formula; space group; case; functional; remark; result; lab value
tetragonal AuAg8(110) slab; I4/mmm; 6.1 Å slab; HSE; doubtful; work function Φ 4.10 eV; -
tetragonal Hf2Pt3Pd; P4mm; -; HSE; -; calculated bandgap energy 0.00 eV; -
monoclinic Ca2Cu7Al3; P2/m; -; GGA-PBEsol; -; density of states within about 0.4 eV of the Fermi energy 0.439 states/eV per atom; -
monoclinic Ac2ZnMnO6; C2/m; neutral O monovacancy (VO) (site 1 of 2), simulation box of 30 atoms; HSE; doubtful: the moment doesn't fit the electron count, so bands are partly filled on this k-mesh; "calculated widest band gap in the vicinity of the Fermi level 1.840 eV; calculated energy separation between the highest filled and lowest empty states 0.000 eV; total magnetization of the cell 10 μ_B; maximum local spin moment 3.298 μ_B"; -
hexagonal Hf3PdNiCuAl3; P-6; -; PET-OMat-S (machine-learned potential); -; E_form -0.58 eV per atom; -
tetragonal CeS2(100) slab; P4/nmm; 4.0 Å slab; r²SCAN; -; VBM depth below vacuum 7.03 eV; -
cubic AgAl(001) slab; Fd-3m; 6.0 Å slab; HISS; -; work function Φ 4.34 eV; -
tetragonal CdSnTe2; P4/mmm; -; HSE; -; calculated bandgap energy 0.00 eV; -
orthorhombic Sr2Pt3AuGa4; C222; Al dopant on a Ga site (AlGa) (site 1 of 3), 1 out of 12; HSE; -; ΔE_sub -0.26 eV; -
orthorhombic Cu2CdGeSe4(010) slab; -; 13.7 Å slab; PBEsol+D3(BJ); -; calculated bandgap energy 0.25 eV; bulk Cu2CdGeSe4 (wurtz-stannite, Pmn21): band gap 1.2 eV (300 K, direct)
scheelite-type ScVO4; I41/a; -; vdW-DF; doubtful: it includes the strain energy of another functional's geometry; E_form -3.10 eV per atom; -
rhombohedral HfS2; R-3m; -; rVV10; -; orientationally averaged effective hole mass (harmonic average) 0.773 m_0; -
orthorhombic ZnInNO; Pca21; neutral O monovacancy (VO), simulation box of 32 atoms; DD-RSH-CAM; -; "calculated widest band gap in the vicinity of the Fermi level 2.086 eV; calculated energy separation between the highest filled and lowest empty states 2.086 eV"; -
Li2MgZrSe4; P2/m; -; PET-MAD-S 1.6 (machine-learned potential); -; "Voigt–Reuss–Hill shear modulus 29.95 GPa; E_VRH 74.00 GPa; Hill-averaged Poisson ratio 0.236; aggregate compressional wave velocity V_P 4.391 km s⁻¹; S-wave velocity of the polycrystalline material 2.582 km s⁻¹; Θ_D (elastic) 310.9 K"; -
monoclinic Sr3Au4Cu2(001) slab; C2/m; 8.4 Å slab; r²SCAN; -; "average nearest-neighbor distance ⟨d_NN⟩ 2.743 angstrom; separation of the film's two opposite outermost atomic planes 6.178 angstrom; shortest nearest-neighbor distance 2.523 angstrom"; -
Li2BaCaP2; P-3m1; (11-20) surface, 11.0 Å film; sX-LDA; -; calculated bandgap energy 1.29 eV; -
tetragonal La2ScPt3Si4; P-4m2; neutral antisite Sc on the Pt sublattice (ScPt) (5-fold site), 30-atom simulation cell, with respect to the elemental phases; optB88-vdW; doubtful: it includes the strain energy of another functional's geometry; E_form 2.81 eV; -
orthorhombic Mg3ZnO4(100) slab; Imm2; 5.2 Å slab; rigid-ion Morse (force field); -; surface energy γ 1.16 J/m²; -
trigonal AuCuIn2Sn4; P3m1; neutral antisite In on the Sn sublattice (InSn) (next to 3 Cu), simulation box of 32 atoms; r²SCAN; -; density of states within about 0.4 eV of the Fermi energy 0.440 states/eV per atom; -
trigonal In6Ga2Se7S; P3m1; neutral antisite S on the Ga sublattice (SGa) (next to 1 In and 3 S), 48-atom simulation cell, with respect to the elemental phases; rVV10; -; E_form 1.44 eV; -
orthorhombic Sr5CaZn6(100) slab; Cmmm; 8.0 Å slab; OFR2; -; density of states within about 0.2 eV of the Fermi energy 0.911 states/eV per atom; -
CaThI6; C2/m; sheet, 2 layers; HSE06+D3(BJ); -; calculated bandgap energy 3.61 eV; -
Na8Cu5O10; Cm; -; r²SCAN; -; "a 8.225 angstrom; b 13.90 angstrom; cell length c 5.648 angstrom"; a = 8.235, b = 13.929, c = 5.713 Å (monoclinic, commensurate charge-ordered chains, 300 K, neutron powder diffraction, on the paper's own axes)
Sr2Au3CuGa4; C222; -; r²SCAN; -; density of states within about 0.4 eV of the Fermi energy 0.436 states/eV per atom; -